DFT results

With HSE06+D3, we obtain for B19 TiPd a cell parameter a of 4.426 angstrom, a cell length b of 2.770 angstrom and a c-axis lattice parameter of 4.781 angstrom. In experiments on TiPd (Pmma), a = 4.55 Å (powder, X-ray diffraction, on the paper's own axes).

With B3LYP, we obtain for nickelphosphide (Ni<sub>3</sub>P) a cell parameter a of 8.994 angstrom and a c-axis lattice parameter of 4.382 angstrom. As measured, Ni3P (I-4) has a = 8.956, c = 4.389 Å (Ni3P type, annealed at 700 C, multiphase sample, XRD).